Al<sub>2</sub>Pt<sub>2</sub>Ca (space group I4/mmm, #139); DFT-r2SCAN; atomic volume: 18.7 Å^3/atom
LaSr<sub>3</sub>Ge<sub>4</sub>O<sub>12</sub> (space group Im-3m, #229); r2SCAN+rVV10; atomic volume: 11.4 Å^3/atom
Ga<sub>6</sub>Er (space group P4/nbm, #125); DFT-r2SCAN; atomic volume: 18.6 Å^3/atom
PbTc<sub>4</sub>Mo<sub>3</sub>Zr<sub>2</sub> (space group P4/mmm, #123); DFT-PBEsol; atomic volume: 17.0 Å^3/atom
β-AgI (space group P6<sub>3</sub>mc, #186); DFT-r2SCAN; atomic volume: 35.6 Å^3/atom [experimental value: volume 34.03 Å³/atom (diffraction)]
Mo<sub>2</sub>PrSi<sub>2</sub>C (space group P4/mmm, #123); DFT-r2SCAN; atomic volume: 16.2 Å^3/atom [experimental value: volume 16.01 Å³/atom (295 K, diffraction)]
Mg3N2 (space group I4/mmm); DFT-r2SCAN; atomic volume: 16.6 Å^3/atom
BeSi<sub>2</sub>O<sub>5</sub> (space group P2/c, #13); DFT-r2SCAN; atomic volume: 11.6 Å^3/atom
ordered LiCaGa<sub>0.5</sub>Al<sub>0.5</sub>N<sub>2</sub> (space group P2<sub>1</sub>, #4); r2SCAN+rVV10; atomic volume: 11.4 Å^3/atom
ordered NiTe<sub>0.5</sub>S<sub>1.5</sub> (space group P-3m1, #164); r2SCAN+rVV10; atomic volume: 17.3 Å^3/atom
CaRb<sub>4</sub>P (space group P4/nmm, #129); DFT-r2SCAN; atomic volume: 63.1 Å^3/atom
TiNb2Sn (space group P42/mmc); DFT-r2SCAN; atomic volume: 18.5 Å^3/atom
AgSi<sub>2</sub>As<sub>3</sub> (space group Imm2, #44); HSE06+D3; atomic volume: 21.3 Å^3/atom
TaMg<sub>2</sub>Cu<sub>3</sub>O<sub>6</sub> (space group P6<sub>3</sub>/mcm, #193); r2SCAN+U; atomic volume: 11.8 Å^3/atom
In3SbO6 (space group R-3); DFT-r2SCAN; atomic volume: 13.8 Å^3/atom
LiGaN (space group P-3m1); DFT-r2SCAN; atomic volume: 10.6 Å^3/atom
NaSiB<sub>6</sub> (space group Cmce, #64); r2SCAN+rVV10; atomic volume: 9.3 Å^3/atom
Sr3CaAl2Ir2SbAsO6 (space group P4mm); DFT-r2SCAN; atomic volume: 15.2 Å^3/atom
Rh<sub>2</sub>Te<sub>5</sub> (space group P-1, #2); r2SCAN+rVV10; atomic volume: 24.4 Å^3/atom
SnCo<sub>8</sub> (space group I4/mmm, #139); DFT-r2SCAN; atomic volume: 11.8 Å^3/atom
PtGeSe (space group Pca2<sub>1</sub>, #29); DFT-HSE06; atomic volume: 18.3 Å^3/atom [experimental value: volume 18.24 Å³/atom (diffraction)]
ordered Mg<sub>0.5</sub>Hg<sub>0.5</sub>S (space group R-3m, #166); DFT-HSE06; atomic volume: 24.4 Å^3/atom
ZnNaSb (space group Pnma, #62); DFT-r2SCAN; atomic volume: 23.4 Å^3/atom [experimental value: ZnNaSb (P4/nmm): volume 24.61 Å³/atom (diffraction)]
In<sub>5</sub>ZnO<sub>8</sub> (space group F-43m, #216); r2SCAN+rVV10; atomic volume: 13.3 Å^3/atom
orthorhombic ScLaO<sub>3</sub>; DFT-r2SCAN; atomic volume: 13.3 Å^3/atom [experimental value: volume 13.31 Å³/atom (diffraction)]
Tl-leucite (AlTlSi<sub>2</sub>O<sub>6</sub>); DFT-r2SCAN; atomic volume: 15.0 Å^3/atom
Sc3AgO (space group Pm-3m); DFT-r2SCAN; atomic volume: 16.9 Å^3/atom
NiMg<sub>4</sub>Si (space group Cmce, #64); DFT-r2SCAN; atomic volume: 19.8 Å^3/atom
IBr (space group Pnma); r2SCAN+D4; atomic volume: 36.4 Å^3/atom
Ni<sub>2</sub>Co<sub>3</sub>Fe (space group P-62m, #189); DFT-r2SCAN; atomic volume: 10.8 Å^3/atom
Ta2NbWMo2N4 (space group Amm2); DFT-PBEsol; atomic volume: 11.4 Å^3/atom
Bi<sub>4</sub>Ni<sub>2</sub>Mn<sub>5</sub> (space group F-43m, #216); DFT-r2SCAN; atomic volume: 20.3 Å^3/atom